Calculations on InCoNi in P63/mmc, #194 with PBE yield a computed band gap of 0.00 eV.
Calculations on AlGa2As3 in Imm2, #44 with HSE06@PBE yield a computed band gap of 1.62 eV.
Calculations on benitoite (TiBaSi3O9) (+1% isotropic strain within the (10-10) plane) with r2SCANh yield a computed band gap of 4.60 eV.
With AM05, we obtain for HfAl2SnO6 in P4/mmm, #123 a computed band gap of 1.59 eV.
With LAK, we obtain for Hf2VRh in P4/mmm (P4/mmm order with 33% unlike pairs) a computed band gap of 0.00 eV.
Calculations on CoCuBaAs2 in I-4m2, #119 (-3% isotropic strain within the (001) plane) with PBE yield a computed band gap of 0.00 eV.
With HSE06, we obtain for a sheet of MoO3 a computed band gap of 2.87 eV.
With r2SCAN, we obtain for ZnSiO3 in Pnma, #62 a computed band gap of 4.51 eV.
Calculations on a two-dimensional (2D) nanosheet of CdCaCl4 (in the unit cell of CaZnCl4) with HSEsol yield a computed band gap of 5.67 eV.
With LDA, we obtain for InB7N8 in Amm2, #38 (under 1 GPa pressure) a computed band gap of 0.18 eV.
Calculations on HfSi2N4 in I-42d with r2SCAN0 yield a computed band gap of 5.22 eV.
With r2SCAN, we obtain for ordered Ga0.125Al0.875P in Pm, #6 a computed band gap of 2.09 eV.
Calculations on Pd3Ni5Si8 in Cm with PBE yield a computed band gap of 0.00 eV.
In experiments on CdTe (P63mc), the band gap is 1.47 eV (film, UV-Vis absorption). Calculations on wurtzite CdTe in P63mc, #186 with HSE06@PBE yield a computed band gap of 1.48 eV.
Calculations on Sn2PbBaO6 in P4/mmm, #123 (in the unit cell of BaPbTi2O6) with r2SCAN0 yield a computed band gap of 5.13 eV.
Calculations on FeTiLa2O6 in P4/mmm, #123 with optB88-vdW yield a computed band gap of 0.00 eV.